Q: What does PBE+D3(BJ) give for CuInSn [I4mm]?
A: The volume is 20.4 Å³ per atom.

Q: What does r2SCAN+rVV10 give for Al3B4N7 [Cm] (at 2 GPa)?
A: The volume is 10.2 Å³ per atom.

Task: estimate the GFN1-xTB (tight binding) result for Co3NiSi8 [C2/m].
Answer: volume 13.9 Å³ per atom

Q: What does GGA-PBE give for 2H-CuGaO2 [P63/mmc] (+1.5% biaxial strain in the (0001) plane)?
A: The volume is 11.7 Å³ per atom.
Experimentally, unstrained CuGaO2 (R-3m) has a volume of 11.32 Å³/atom (diffraction).

Task: estimate the PBE+D3(BJ) result for CuPt-ordered InGaSb2 (-2.4% biaxial strain in the (0001) plane).
Answer: volume 31.3 Å³ per atom

Q: What does GGA-PBEsol give for IrPtGeSi [Pmn2_1]?
A: The volume is 15.1 Å³ per atom.

Task: estimate the GGA-PBEsol result for Ge2Bi2Te5 [Cm] (+1% biaxial strain in the (010) plane).
Answer: volume 31.9 Å³ per atom

Q: What does r²SCAN give for ZrSiC2 [R3m] (+0.75% uniaxial strain along [0001])?
A: The volume is 13.4 Å³ per atom.

Q: What does Tersoff (force field) give for SiGe [P3m1] (+0.8% biaxial strain in the (0001) plane)?
A: The volume is 21.5 Å³ per atom.

Task: estimate the PET-OMat-S (machine-learned potential) result for Fe2Pt3Ni3 [P4mm] (-1% biaxial strain in the (001) plane).
Answer: volume 12.9 Å³ per atom

Q: What does GGA-PBEsol give for CdSnO3 [R32]?
A: The volume is 13.0 Å³ per atom.

Task: estimate the GGA-PBE result for ReMn2Cu3Al6 [C2/m].
Answer: volume 13.5 Å³ per atom

Q: What does PET-OMat-S (machine-learned potential) give for IrCu2Sn [R3m] (at 2.5 GPa)?
A: The volume is 14.6 Å³ per atom.

Task: estimate the MACE-MPA-0 (machine-learned potential) result for In5AlP4As2 [P3m1] (-3% biaxial strain in the (0001) plane).
Answer: volume 25.4 Å³ per atom

Q: What does PET-OMat-S (machine-learned potential) give for SnHfO4 [Cmmm]?
A: The volume is 12.7 Å³ per atom.

Task: estimate the MACE-MPA-0 (machine-learned potential) result for GaTa [Cmmm] (-3% uniaxial strain along [010]).
Answer: volume 16.7 Å³ per atom